{"formula": "Mn2NiZnC", "sg": "P4/mmm", "case": "spins parallel", "xc": "DFT-PBEsol", "maximum local spin moment [μB]": 2.052, "DOS within ~0.4 eV of E_F [states/eV per atom]": 0.765, "degree of spin polarisation around E_F [%]": -32.98}
{"formula": "Co3Ge2S2", "sg": "R-3m", "xc": "DFT (LDA)", "atomic volume [Å³ per atom]": 12.9}
{"formula": "Al6N5As", "sg": "R3", "case": "-1% biaxial strain in the (0001) plane", "xc": "DFT-r2SCAN", "theoretical E_g^dir [eV]": 2.874}
{"formula": "BiNS2F6", "sg": "Cmmm", "case": "+2.25% shear strain between [100] and [010]", "xc": "evGW0@r2SCAN", "theoretical E_g^dir [eV]": 5.604}
{"formula": "NaCl-type neptunium phosphide", "xc": "PET-OMat-S (machine-learned potential)", "atomic volume [Å³ per atom]": 22.0}
{"formula": "TiZr3O8", "sg": "P-43m", "xc": "r2SCAN+rVV10", "atomic volume [Å³ per atom]": 10.9}
{"formula": "C10H6Cl2N2S2", "sg": "P-1", "case": "at 2 GPa", "xc": "r2SCAN+D3(BJ)", "hole effective mass m_h* harmonically averaged over directions [m₀]": 3.893}
{"formula": "GeI3F", "sg": "Pnma", "case": "at 4.5 GPa", "xc": "SCAN+rVV10", "theoretical bandgap energy [eV]": 1.97}
{"formula": "HfLaP2", "sg": "R-3m", "xc": "PET-MAD-S 1.6 (machine-learned potential)", "atomic volume [Å³ per atom]": 22.0}
{"formula": "Cs3RbLi2BiAs", "sg": "P3m1", "xc": "DFT-HSE06", "remark": "doubtful: it relaxed to a cell whose proportions differ from the given one's by over 8%", "theoretical bandgap energy [eV]": 0.19}
{"formula": "AlNiLa", "sg": "C2/m", "xc": "HISS+SOC", "DOS within ~0.2 eV of E_F [states/eV per atom]": 0.358}
{"formula": "Pb4Mg4Te3SSe4", "sg": "P1", "xc": "GLLB-SC", "CBM effective mass [m₀]": 0.31}
{"formula": "RaSb2O6", "sg": "P-31m", "xc": "DFT-r2SCAN", "remark": "doubtful", "hole effective mass m_h* harmonically averaged over directions [m₀]": 1.942}
{"formula": "ZnNi3O7", "sg": "R-3", "xc": "DFT-HSE06", "atomic volume [Å³ per atom]": 10.1}
{"formula": "Co4PdPt3", "sg": "Cm", "case": "+2.25% shear strain between [100] and [010]", "xc": "SOGGA", "magnetic moment per atom [μB per atom]": 1.13}
{"formula": "CoN", "sg": "Fm-3m", "xc": "DFT (LDA)", "magnetic moment per atom [μB per atom]": 0.12}
{"formula": "Ir7Zr", "sg": "Fm-3m", "case": "+2% uniaxial strain along [110]", "xc": "DFT-PBEsol", "DOS within ~0.2 eV of E_F [states/eV per atom]": 0.748, "E(ε) − E(0) [meV atom⁻¹]": 8.973, "applied uniaxial stress (σ > 0 for tension) [GPa]": 9.599}
{"formula": "BaNiO3-type barium titanium selenide", "case": "+1% uniaxial strain along [0001]", "xc": "DFT-r2SCAN", "atomic volume [Å³ per atom]": 26.5}
{"formula": "AlNi6Fe5", "sg": "Immm", "xc": "DFT-PBEsol", "atomic volume [Å³ per atom]": 10.9}
{"formula": "TaW3", "sg": "Immm", "case": "+1.5% biaxial strain in the (100) plane", "xc": "PET-OMAD-S (machine-learned potential)", "atomic volume [Å³ per atom]": 16.4}
{"formula": "Hf2RuAl3", "sg": "P63/mmc", "case": "+3.6% uniaxial strain along [11-20]", "xc": "r2SCAN+SOC", "theoretical bandgap energy [eV]": 0.00}
{"formula": "NaCl-type cadmium(II) selenide", "xc": "MS2", "atomic volume [Å³ per atom]": 22.7, "measured": "CdSe (P63mc): volume 28.05 Å³/atom (diffraction)"}
{"formula": "Al2K2Se3S", "sg": "Pm", "case": "on the lattice of Rb2Al2Se3S", "xc": "TPSSh", "theoretical bandgap energy [eV]": 3.69}
{"formula": "FePb", "sg": "P6/mmm", "case": "spins parallel", "xc": "DFT-r2SCAN", "DOS within ~0.2 eV of E_F [states/eV per atom]": 0.539, "degree of spin polarisation around E_F [%]": -28.04, "maximum local spin moment [μB]": 2.845}